First-principles data

orthorhombic LiH2SeI in #51 by HSE06 → calculated band gap 4.3 eV
orthorhombic KSrP in #62 by r2SCAN+rVV10 → calculated band gap 2.0 eV
tetragonal K3Cd2In2As4 in #119 by r2SCAN → calculated band gap 0.0 eV
NaTl2BiF6 in Fm-3m by HSE06 → calculated band gap 5.0 eV
tetragonal NaSrCoH4 in #119 by HSE06 → calculated band gap 0.6 eV
monoclinic In(NH3)(NH2)F2 in #8 by HSE06+D3 → calculated band gap 4.6 eV
orthorhombic ThReAl in #74 by r2SCAN+rVV10 → calculated band gap 0.0 eV
tetragonal ThNCl in #129 by HSE06 → calculated band gap 3.5 eV; vs measured: band gap = 3.79 eV (UV-vis diffuse reflectance)
CaZn(SCN)4 in I-4 by DD-r2SCANH with spin-orbit coupling → calculated band gap 6.0 eV
La3AlC in R3m by r2SCAN → calculated band gap 0.0 eV
delta-AlO(OH) in #31 by r2SCAN → calculated band gap 6.9 eV
orthorhombic InHfTaN4 in #46, start: r²SCAN by GW (G₀W₀@r2SCAN) → calculated band gap 1.7 eV
orthorhombic Zn2PCl in #33 by DD-r2SCANH with spin-orbit coupling → calculated band gap 3.6 eV
SrCaTi2O6 in Pmn21 by G0W0 with spin-orbit coupling → calculated band gap 4.1 eV
LiAlTe2 in I-42d by DD-RSH-CAM with spin-orbit coupling → calculated band gap 3.3 eV
NbSe2Br2 in C2/m by DD-r2SCANH with spin-orbit coupling → calculated band gap 2.1 eV
cubic Na3BiO3 in #217 by r2SCAN → calculated band gap 3.4 eV
orthorhombic MgBeB4 in #65 by r2SCAN → calculated band gap 0.0 eV
monoclinic Na2PdO3 in #12 by evGW0 → calculated band gap 3.0 eV
orthorhombic SrPb2F6 in #71 by DD-RSH-CAM with spin-orbit coupling → calculated band gap 7.6 eV
orthorhombic KLuMgS3 in #63 by HSE06+D3 → calculated band gap 3.8 eV
rhombohedral RbGeBr3 in #160 by HSE06 → calculated band gap 1.3 eV; vs measured: RbGeBr3 (perovskite): band gap = 2.74 eV
orthorhombic LiAlS2 in #26 by HSE06 → calculated band gap 4.4 eV
WAs2Te2 in P3m1, start: r²SCAN by GW (G₀W₀@r2SCAN) → calculated band gap 1.1 eV